## rock salt strontium oxide [No. 225]
DFT-PBEsol results
volume: 16.8 A^3/atom
experimental value: volume = 17.01 Å³/atom (diffraction)

## RhIn2 [P4/mmm]
DFT-PBEsol results
volume: 20.8 A^3/atom

## 1T-PtS2 [P-3m1], -3% biaxial strain in the (10-10) plane
DFT (LDA) results
volume: 16.0 A^3/atom
experimental value: unstrained PtS2 (P-3m1): volume = 18.26 Å³/atom (diffraction)

## rock-salt NbC [Fm-3m]
PET-OMAD-S (machine-learned potential) results
volume: 11.0 A^3/atom
experimental value: volume = 11.16 Å³/atom (diffraction)

## HfRuC [P-62m]
MS0 results
volume: 12.2 A^3/atom

## CsNbOBrCl3 [P1]
DFT-r2SCAN results
volume: 29.2 A^3/atom

## Cd2SiGeP2Bi2 [C2]
AM05 results
volume: 27.1 A^3/atom

## YScO4 [Cm], +2% biaxial strain in the (010) plane
DFT (LDA) results
volume: 11.4 A^3/atom

## MgPt2Co [C2/m]
DFT-HSE06 results
volume: 14.8 A^3/atom

## 2H-zinc sulfide
Stillinger-Weber (force field) results
volume: 19.7 A^3/atom
experimental value: volume = 19.81 Å³/atom (diffraction)

## rhombohedral SrMgCu2 [No. 160]
SevenNet-l3i5 (machine-learned potential) results
volume: 23.2 A^3/atom

## tetragonal Na2AgAsSe4 [No. 82]
BEEF-vdW results
volume: 27.6 A^3/atom

## orthorhombic ZnSiSbAs [No. 24]
DFT (LDA) results
volume: 23.7 A^3/atom

## hexagonal HfNbC2 [No. 187]
r2SCAN+SOC results
volume: 13.9 A^3/atom

## CaTaN2 [R-3m]
SG4 results
volume: 11.8 A^3/atom

## tetragonal YTaAs [No. 139], +0.75% (001) biaxial strain
DFT-HSE06 results
volume: 20.5 A^3/atom

## tetragonal VTa2NbC4 [No. 123]
mBEEF results
volume: 10.5 A^3/atom

## rhombohedral magnesium germanium nitride [No. 166]
PET-MAD-S 1.6 (machine-learned potential) results
volume: 13.8 A^3/atom

## MgTiAuAg [F-43m]
EAM (force field) results
volume: 18.4 A^3/atom

## Si5C3 [R3m]
DFT-HSE06 results
volume: 12.3 A^3/atom

## orthorhombic ordered Fe2As0.5P0.5 [No. 74]
SevenNet-l3i5 (machine-learned potential) results
remark: not the ground state
volume: 12.1 A^3/atom

## Co2PtPdSi2 [P4mm], +1.5% uniaxial strain along [110]
DFT-r2SCAN results
volume: 12.6 A^3/atom

## trigonal ordered Sn0.5Ge0.5C2 [No. 156]
DFT-r2SCAN results
volume: 11.1 A^3/atom

## triclinic Zn6Se2TeS3 [No. 1]
DFT-r2SCAN results
volume: 22.0 A^3/atom

## trigonal Zr2PtS3Se3 [No. 156]
rVV10 results
volume: 23.3 A^3/atom

## monoclinic IrAg2Co3 [No. 10]
DFT-PBEsol results
volume: 13.3 A^3/atom

## orthorhombic zirconium germanate [No. 65], +0.8% (010) biaxial strain
AM05 results
volume: 11.3 A^3/atom
experimental value: unstrained ZrGeO4 (I41/a): volume = 10.41 Å³/atom (diffraction)

## orthorhombic Ti2ZnN [No. 63]
DFT-HSE06 results
volume: 12.6 A^3/atom

## orthorhombic Sc5InN6 [No. 47]
SevenNet-0 (machine-learned potential) results
volume: 11.7 A^3/atom

## trigonal MoVS2Se2 [No. 156]
HSE06+D3(BJ) results
volume: 17.6 A^3/atom

## MoN2 [P-6m2]
PET-MAD-S 1.6 (machine-learned potential) results
volume: 9.3 A^3/atom

## Sb5AlN3P3 [P3m1]
DFT (LDA) results
remark: doubtful: it relaxed to a cell whose proportions differ from the given one's by over 8%
volume: 22.3 A^3/atom